First-principles data

In the lab, SrO (Fm-3m) at ambient pressure shows a band gap of 5.7 eV. At the PBE0@PBE level, rock-salt strontium monoxide in Fm$\bar{3}$m, No. 225 (at 12 GPa) shows a calculated band gap E$_{g}$ of 5.69 eV.

At the revPBE level, CaCN$_{2}$ (calcium carbodiimide) in R$\bar{3}$m, No. 166 shows a calculated band gap E$_{g}$ of 3.90 eV.

According to HSE06@PBE, Sr$_{3}$MgO$_{4}$ in Pm$\bar{3}$m, No. 221 has a calculated band gap E$_{g}$ of 3.72 eV.

In the lab, Zr2N2S (P63/mmc) shows an optical gap of 2.9 eV (film, nanostructure, 99 nm, ellipsometry). At the HSE06 level, Zr$_{2}$N$_{2}$S in P$\bar{3}$m1, No. 164 shows a calculated band gap E$_{g}$ of 1.48 eV.

As measured, Mg3Sb2 (P-3m1) has a band gap of 0.82 eV (hexagonal). According to PBE+D2, Mg$_{3}$Sb$_{2}$ (trimagnesium diantimonide) in P$\bar{3}$m1, No. 164 has a calculated band gap E$_{g}$ of 0.19 eV.

In experiments on ZnSe (F-43m), the band gap is 2.7 eV (p-type). According to GGA-PBEsol, ZnSe (zinc monoselenide) (+1.5% biaxial strain in the (001) plane, other dimensions held) has a calculated band gap E$_{g}$ of 1.08 eV.

In experiments on CdTe (P63mc), the band gap is 1.47 eV (film, UV-Vis absorption). At the r2SCANh level, wurtzite cadmium(II) telluride shows a calculated band gap E$_{g}$ of 1.84 eV.

At the GGA-PBEsol level, SrPd$_{5}$ in P6/mmm, No. 191 (on the lattice of SrAg5) shows a calculated band gap E$_{g}$ of 0.00 eV.

According to LDA+SOC, KZnSb in P-6m2 (+4.5% biaxial strain in the (0001) plane) has a calculated band gap E$_{g}$ of 0.00 eV.

At the HSE06@PBE level, Hf$_{3}$SnO$_{8}$ in Immm, No. 71 shows a calculated band gap E$_{g}$ of 4.56 eV.

In the lab, ZnO (P63mc) at ambient pressure shows a band gap of 3.37 eV (powder, 10 K, photoluminescence). According to HSE06@PBE, ZnO (zinc monoxide) (at 6 GPa) has a calculated band gap E$_{g}$ of 2.68 eV.

In the lab, BP (F-43m) shows a band gap of 2.1 eV. According to GW (G₀W₀@PBE), wurtzite boron monophosphide has a calculated band gap E$_{g}$ of 1.76 eV.

According to r²SCAN, PtAg$_{2}$ in P$\bar{3}$m1, No. 164 has a calculated band gap E$_{g}$ of 0.00 eV.

In experiments on PbS (phase not stated), the band gap is 0.41 eV (bulk crystal). According to r²SCAN, PbS (lead monosulfide) in P6$_{3}$/mmc, No. 194 has a calculated band gap E$_{g}$ of 0.00 eV.

According to GLLB-SC, ordered Ga$_{0.5}$Al$_{0.5}$N in R3m, No. 160 (at 4.5 GPa) has a calculated band gap E$_{g}$ of 4.58 eV.

As measured, unstrained BAs (cubic (zinc blende), F-43m) has a band gap of 1.82 eV (single crystal, 300 K, UV-visible absorption). According to PW91, BAs in F-43m (on the lattice of BP) has a calculated band gap E$_{g}$ of 1.04 eV.

As measured, unstrained LiPd2Ge (Fm-3m) has a band gap of 0 eV (a metal, no gap). At the LDA level, full-Heusler LiPd$_{2}$Ge (-2% uniaxial strain along [001]) shows a calculated band gap E$_{g}$ of 0.00 eV.

At the vdW-DF level, WN (tungsten mononitride) in P6$_{3}$/mmc, No. 194 (on the lattice of NbN) shows a calculated band gap E$_{g}$ of 0.00 eV.

According to PBE0@PBE, antifluorite dilithium sulfide (-2% uniaxial strain along [111]) has a calculated band gap E$_{g}$ of 4.92 eV.

In the lab, unstrained Cu2O (cuprite, Pn-3m) shows a band gap of 2.17 eV. At the GW (G₀W₀@PBEsol) level, Cu$_{2}$O (red copper oxide) in Pn$\bar{3}$m, No. 224 (+1.5% uniaxial strain along [001]) shows a calculated band gap E$_{g}$ of 1.21 eV.

At the GGA-PBEsol level, LaGa$_{2}$ in P6/mmm, No. 191 (on the lattice of YGa2) shows a calculated band gap E$_{g}$ of 0.00 eV.

Experimentally, unstrained GeO2 (rutile, P42/mnm) has a band gap of 4.68 eV. According to HSE03, rutile GeO2 in P42/mnm (+1.5% biaxial strain in the (001) plane) has a calculated band gap E$_{g}$ of 3.16 eV.

In the lab, unstrained Sn (I41/amd) shows a band gap of 0 eV (a metal, no gap). At the GGA-PBEsol level, β-elemental tin in I4$_{1}$/amd, No. 141 (-1.6% biaxial strain in the (001) plane) shows a calculated band gap E$_{g}$ of 0.00 eV.

According to WC, ZrTaNb$_{2}$N$_{4}$ in P$\bar{6}$m2, No. 187 has a calculated band gap E$_{g}$ of 0.00 eV.

Measurements on NaBr (Fm-3m) find a band gap of 7.5 eV (rock-salt, approximate). According to r²SCAN, rock-salt sodium bromide in Fm$\bar{3}$m, No. 225 has a calculated band gap E$_{g}$ of 5.04 eV.

Experimentally, Si0.5Ge0.5 (alloy, amorphous) has an optical gap of 1.43 eV (film, hydrogenated a-Si,Ge:H, about 50 at.% Ge, magnetron sputtered, Tauc plot). At the GW (G₀W₀@PBE) level, SiGe in Pmma (-1.5% biaxial strain in the (001) plane) shows a calculated band gap E$_{g}$ of 0.67 eV.

When unstrained InP (sphalerite, F-43m) is measured, the band gap is 1.35 eV (at Γ). At the GGA-PBEsol level, InP (indium monophosphide) (-0.75% biaxial strain in the (111) plane) shows a calculated band gap E$_{g}$ of 0.58 eV.

In experiments on CdS (P63mc) at ambient pressure, the band gap is 2.42 eV (bulk). According to HSE06, wurtzite CdS in P63mc (at 4 GPa) has a calculated band gap E$_{g}$ of 2.14 eV.

According to GW (G₀W₀@PBE), ordered Sc$_{0.5}$Al$_{0.5}$N in P3m1, No. 156 (on the lattice of ScGaN2) has a calculated band gap E$_{g}$ of 4.35 eV.

When NbC (Fm-3m) is measured, the band gap is 0 eV (NaCl type, a metal, no gap). According to GGA-PBE, rock-salt columbium carbide has a calculated band gap E$_{g}$ of 0.00 eV.

According to GGA-PBEsol, ordered SnTe$_{0.25}$Se$_{0.75}$ in Pm$\bar{3}$m, No. 221 has a calculated band gap E$_{g}$ of 0.00 eV.

According to LDA, cristobalite-like boron orthophosphate has a calculated band gap E$_{g}$ of 7.39 eV.